Crystal & Space group & Case & Functional & Result & measured \\
\hline
Mg8SiGe3 & Pm-3m & - & HSE06 & calculated widest gap near the Fermi level 0.486 eV; calculated gap between filled and empty levels 0.486 eV & - \\
HfO2 & Pca21 & - & GW (G0W0@PBE) & calculated widest gap near the Fermi level 5.932 eV; calculated gap between filled and empty levels 5.932 eV & HfO2 (phase not stated): band gap = 6.0 eV (gate dielectric) \\
ordered MoSe$_{1.5}$Te$_{0.5}$ & P3m1 & neutral missing Se atom (VSe) (site 1 of 3), 24-atom host supercell & HSE06@PBE & calculated widest gap near the Fermi level 0.578 eV; calculated gap between filled and empty levels 0.578 eV & MoSe1.5Te0.5 (alloy, P63/mmc): optical gap = 1.42 eV (1 layer, photoluminescence peak) \\
GaAl$_2$N$_3$ & Cm & Sc on the Al site (ScAl) (site 2 of 4), 1-in-12 replacement & HSE06 & calculated widest gap near the Fermi level 4.554 eV; calculated gap between filled and empty levels 4.554 eV & GaAl2N3 (alloy, P63mc): band gap = 4.87 eV (film, optical transmittance and reflectance) \\
ordered In$_{0.125}$Ga$_{0.875}$As & P1 & - & HSEsol & calculated widest gap near the Fermi level 1.042 eV; calculated gap between filled and empty levels 1.042 eV & - \\
ordered In$_{0.2}$Al$_{0.8}$P$_{0.6}$As$_{0.4}$ & Cm & - & PBE0 & calculated widest gap near the Fermi level 2.713 eV; calculated gap between filled and empty levels 2.713 eV & - \\
Na$_3$CuO$_2$ & C2/c & Cd on the Na site (CdNa) (4-fold site), 1-in-12 replacement & AM05 & calculated widest gap near the Fermi level 0.787 eV; calculated gap between filled and empty levels 0.000 eV & - \\
ordered Sn$_{0.5}$Si$_{0.5}$O$_2$ & Cmmm & - & HSE06 & calculated widest gap near the Fermi level 3.632 eV; calculated gap between filled and empty levels 3.632 eV & - \\
Li2GeTeO6 & R3 & - & PBE0@PBE & calculated widest gap near the Fermi level 3.875 eV; calculated gap between filled and empty levels 3.875 eV & band gap = 4.65 eV (powder, diffuse reflectance) \\
Mg2SiO4 & P-3m1 & Na substituting for Mg (site 1 of 2), 12.5% Na & HSE06 & calculated widest gap near the Fermi level 5.828 eV; calculated gap between filled and empty levels 0.000 eV; net spin moment of the cell 1 μB; largest spin moment on one atom 0.151 μB & undoped Mg2SiO4 (forsterite, Pnma): optical gap = 7.5 eV (single crystal, onset of absorption, possibly excitonic, band gap may be higher, optical transmission) \\
HfSSe & - & free-standing 2D crystal & PBE & calculated widest gap near the Fermi level 0.650 eV; calculated gap between filled and empty levels 0.650 eV & - \\
Ge3Si3N8 & R-3m & neutral Si-on-Ge antisite, 28-atom cell & PBEsol & calculated widest gap near the Fermi level 1.701 eV; calculated gap between filled and empty levels 1.701 eV & - \\